Simulation summary

CoMn2O4 (I41/amd)
functional: r²SCAN+U+rVV10
computed least direct gap: 1.39 eV

P4S6 (P21/m, #11)
functional: HSE06 hybrid DFT
computed least direct gap: 3.01 eV

BiInSe (Pnma, #62)
functional: HSE06 hybrid DFT
computed least direct gap: 1.14 eV
computed band gap with spin-orbit coupling: 0.47 eV

BiScO4 (P2/c, #13)
functional: HSE06 hybrid DFT
computed least direct gap: 2.65 eV

TlAgTe (Pnma, #62)
functional: HSE06 hybrid DFT
computed least direct gap: 1.22 eV

langasite-type Ba3Zn3(TeO6)(PO4)2
functional: HSE06 hybrid DFT
computed least direct gap: 5.13 eV
computed band gap with spin-orbit coupling: 5.05 eV

Sr3ZrO5 (I4/mcm)
functional: HSE06 hybrid DFT
computed least direct gap: 4.16 eV

Bi2SiSe4 (R-3m, #166)
functional: HSE06 hybrid DFT
computed least direct gap: 0.64 eV
computed band gap with spin-orbit coupling: 0.11 eV

MgZn2O3 (Imm2, #44)
functional: r²SCANh
computed least direct gap: 2.89 eV
density: 4.79 g/cm³
energy above competing phases: 51 meV/atom
expt.: MgZn2O3 (alloy, P63mc): band gap 3.99 eV (film, optical transmission)

monoclinic ZrO2 (P21/c, #14), spin-restricted
functional: r²SCAN0
computed least direct gap: 6.47 eV
density: 5.87 g/cm³
expt.: ZrO2 (monoclinic, P21/c): smallest direct gap 5.3 eV (electron energy loss spectroscopy), density 5.89 g/cm³ (298 K)

CuMg2AlTe4 (Pmn21)
functional: HSE06 hybrid DFT
computed least direct gap: 2.56 eV
computed band gap with spin-orbit coupling: 2.32 eV

AsSe2 (C2, #5)
functional: HSE06 hybrid DFT
computed least direct gap: 2.05 eV
computed band gap with spin-orbit coupling: 1.60 eV

Mg3TeO6 (R-3)
functional: HSE06 hybrid DFT
computed least direct gap: 5.34 eV
computed band gap with spin-orbit coupling: 5.11 eV

BaMg2O3 (Immm, #71)
functional: HSE06 hybrid DFT
computed least direct gap: 4.97 eV

Sc2GeTe4 (C2/m, #12)
functional: HSE06 hybrid DFT
computed least direct gap: 1.57 eV
computed band gap with spin-orbit coupling: 1.23 eV

ScGaO3 (C2/m)
functional: r²SCAN+rVV10
computed least direct gap: 4.18 eV

TiGeO4 (P-421m, #113)
functional: HSE06 hybrid DFT
computed least direct gap: 3.26 eV
computed band gap with spin-orbit coupling: 3.26 eV

Ge2Se3 (P-31m, #162)
functional: HSE06 hybrid DFT
computed least direct gap: 1.30 eV

AgAsO3 (R-3, #148)
functional: HSE06 hybrid DFT
computed least direct gap: 2.21 eV

chalcostibite CuSbS2 (Pnma, #62)
functional: HSE06 hybrid DFT
computed least direct gap: 1.60 eV
computed band gap with spin-orbit coupling: 1.56 eV
expt.: smallest direct gap 1.6 eV (300 K, optical absorption), optical gap 1.4 eV (taken as an indirect edge, at an unstated temperature, by diffuse reflectance, on a powder)

Tl3SbO7 (Cmcm, #63)
functional: HSE06 hybrid DFT
computed least direct gap: 0.44 eV

AgZnGaS3 (Cm, #8)
functional: HSE06 hybrid DFT
computed least direct gap: 2.03 eV
computed band gap with spin-orbit coupling: 1.98 eV

RbAuSnSe3 (P4cc, #103)
functional: HSE06 hybrid DFT
computed least direct gap: 2.34 eV

CdTa2O6 (Pbcn)
functional: HSE06 hybrid DFT
computed least direct gap: 5.78 eV